[r2SCAN meta-GGA] BaCaAuAs2 in C2/m, #12, non-spin-polarized: computed band-gap energy = 0.00 eV
[HSE06 hybrid DFT] wurtzite magnesium telluride: computed band-gap energy = 3.38 eV [lab value: band gap 3.49 eV (β, wurtzite, direct)]
[r2SCAN+rVV10] Zn4As2Se in C2, #5: computed band-gap energy = 0.86 eV
[r2SCAN+U] Lu2TiO5 in Pnma: computed band-gap energy = 3.84 eV
[r2SCAN+rVV10] InSiTe3 in R-3: computed band-gap energy = 1.01 eV
[HSE06 hybrid DFT] K4Pt5I6Cl12 in P-1, #2: computed band-gap energy = 1.87 eV
[r2SCAN meta-GGA] Al3NbO6 in R-3m, #166: computed band-gap energy = 0.00 eV
[r2SCAN+rVV10] strontium monotelluride (SrTe) in I-43m, #217: computed band-gap energy = 1.30 eV [lab value: SrTe (Fm-3m): smallest direct gap 3.6 eV (optical spectroscopy)]
[HSE06+D3] BCNF4 in Pnma, #62: computed band-gap energy = 9.35 eV
[DD-r2SCANH with spin-orbit coupling] NaCaBiO4 in P4122: computed band-gap energy = 4.34 eV
[HSE06 hybrid DFT] CsSrI3 in Pnma: computed band-gap energy = 4.56 eV
[r2SCAN+rVV10] ScVWO7 in P-1, #2: computed band-gap energy = 2.94 eV
[HSE06 hybrid DFT] Ca2Os2O7 in Fd-3m: computed band-gap energy = 1.73 eV [lab value: Ca2Os2O7 (Imma): optical gap 0.24 eV (roughly, a direct gap, at 20 K, by linear extrapolation of optical conductivity, on a polycrystal)]
[HSE06 hybrid DFT] zinc-blende MgSe in F-43m: computed band-gap energy = 3.67 eV [lab value: band gap 4.05 eV (zinc blende, 300 K)]
[HSE06 hybrid DFT] scandium oxide bromide (ScOBr) in P4/nmm, #129: computed band-gap energy = 4.89 eV
[HSE06 hybrid DFT] Mn2GaAl(AsO4)4 in C2: computed band-gap energy = 4.50 eV
[r2SCAN meta-GGA] LiBe4N3 in R-3m, #166: computed band-gap energy = 3.82 eV
[HSE06 hybrid DFT] ordered Cs0.8K0.2S in Cm, #8: computed band-gap energy = 2.58 eV
[HSE06 hybrid DFT] rubidium niobate (RbNbO3) in R-3, #148: computed band-gap energy = 5.45 eV
[r2SCAN+U] Na4Mn3SiO7 in P3, #143: computed band-gap energy = 1.10 eV
[r2SCAN meta-GGA] CrRhSn2 in R-3m, #166: computed band-gap energy = 0.00 eV
[r2SCAN meta-GGA] Ba2SmMgN3 in P-6m2, #187 (remark: 4f levels left out): computed band-gap energy = 0.54 eV
[HSE06 hybrid DFT] trisodium orthoborate (Na3BO3) in Cmcm, #63: computed band-gap energy = 4.30 eV
[r2SCAN+rVV10] ZrN2O5 in C2/m, #12: computed band-gap energy = 3.72 eV